DFT results

Compound; Space group; observed; Theory; Volume per atom [Å³/atom]
HgSe; C2; HgSe (F-43m): volume 28.07 Å³/atom (diffraction); r²SCAN+D3(BJ); 26.4